Simulation summary

Compound, Symmetry, Case, Theory, Remark, Result, experiment
MgLiP, "P-62m, No. 189", -, PBEsol, doubtful: the gap is so narrow that the bands may be inverted, hole eff. mass (directional harmonic avg.) 0.321 m₀, -
SrMnO3, C2221, +3% biaxial strain in the (001) plane, SevenNet-l3i5+D3(BJ) (machine-learned potential), not the ground state, total energy per atom referenced to zero strain 15.06 meV per atom; mean biaxial stress (tension positive) 6.324 GPa, -
Mg2Zn3O5, R3m, -1% uniaxial strain along [0001], PBEsol+D3, -, volume per atom 11.7 Å^3/atom, -
CsRb2FeF5, "P4/mbm, No. 127", -, r²SCAN, -, magnetic moment per atom 0.45 μB per atom, -
Co3Te4, "Fd-3m, No. 227", +2% biaxial strain in the (001) plane, SevenNet-l3i5 (machine-learned potential), -, volume per atom 21.6 Å^3/atom, -
WMoO6, -, 2D sheet, LAK, doubtful, ionization energy 8.13 eV, -
rock-salt HfB, Fm-3m, -, PBE, without LO-TO splitting, highest optical phonon frequency at Γ 456 cm⁻¹, -
Li2GeO3, Cmc21, "-2.4% biaxial strain in the (001) plane, other dimensions held", rigid-ion Morse (force field), -, total energy per atom referenced to zero strain 6.398 meV per atom; mean biaxial stress (tension positive) -4.333 GPa, -
rutile-type molybdenum(IV) oxide, -, -, LDA, -, volume per atom 10.6 Å^3/atom, volume 11.02 Å³/atom (diffraction)
Ti5Nb2N7, "C2/m, No. 12", -, PET-OMAD-S (machine-learned potential), -, volume per atom 9.7 Å^3/atom, -
HfZrSe4, -, 2D sheet, PBE, -, ionization energy 5.47 eV, -
WGe2SiO8, "Cmm2, No. 35", -, PET-MAD-S 1.6 (machine-learned potential), without LO-TO splitting, highest optical phonon frequency at Γ 836 cm⁻¹, -
TaSi2C3, Imm2, +1% biaxial strain in the (001) plane, rev-vdW-DF2, -, volume per atom 11.7 Å^3/atom, -
TaSbO5, "P2/m, No. 10", +2.4% biaxial strain in the (001) plane, AM05, -, mean biaxial stress (tension positive) 6.465 GPa, -
Zr6Ni16Ga6Ge, Fm-3m, -, PBE, -, maximum site-projected spin moment 0.000 Bohr magnetons, -
Pb3Ge5, "P3m1, No. 156", -, PET-OMat-S (machine-learned potential), doubtful: it relaxed to a cell whose proportions differ from the given one's by over 8%, volume per atom 30.0 Å^3/atom, -
wurtzite GaN, P63mc, +0.5% uniaxial strain along [11-20], PBE, -, hole eff. mass (directional harmonic avg.) 0.379 m₀; total energy per atom referenced to zero strain 0.238 meV per atom; applied uniaxial stress (σ > 0 for tension) 1.384 GPa, unstrained GaN (P63mc): hole mass 0.6 m_e (300 K)
Ba2SnTiO6, "P4/mmm, No. 123", -0.5% biaxial strain in the (110) plane, PET-OMat-S (machine-learned potential), -, total energy per atom referenced to zero strain 0.684 meV per atom; mean biaxial stress (tension positive) -1.591 GPa, -
C15 MgCu2, -, -0.75% biaxial strain in the (111) plane, PBEsol, -, cell length a 6.920 angstrom; crystal density 6.070 g/cm^3; mean distance to the closest neighbouring atom 2.580 angstrom; distance from copper to the closest atom in its first coordination shell 2.436 angstrom; maximum first-shell bond length around copper 2.457 angstrom; lattice strain perpendicular to the (111) planes 0.567 %, "unstrained MgCu2 (Fd-3m): density 5.76 g/cm³ (single crystal, 298 K); unstrained MgCu2 (cubic, Fd-3m): a = 7.044 Å"
MgZnSe2, P3m1, +0.5% uniaxial strain along [1-100], PBE, -, frequency of the lowest Γ-point optical mode (negative values denote imaginary frequencies) 52.61 cm⁻¹; average high-frequency dielectric constant 5.872; static refractive index n(0) averaged over directions 2.423, -
In3Ga2AlSb6, "C222, No. 21", -, PBEsol, -, K0 46 GPa, -
Mg3Ag2Te4, "P-43m, No. 215", -, PBE+D3(BJ), -, frequency of the lowest Γ-point optical mode (negative values denote imaginary frequencies) 24.77 cm⁻¹, -
ScInBi2O6, "R3, No. 146", -, MACE-MPA-0 (machine-learned potential), -, frequency of the lowest Γ-point optical mode (negative values denote imaginary frequencies) 73.75 cm⁻¹, -
MnFeIr3Ni3, "P-4m2, No. 115", -, TPSS, -, electronic density of states near the Fermi level (within about 0.2 eV) 1.008 states/eV per atom; spin polarization near the Fermi level 12.90 %; maximum site-projected spin moment 2.806 Bohr magnetons, -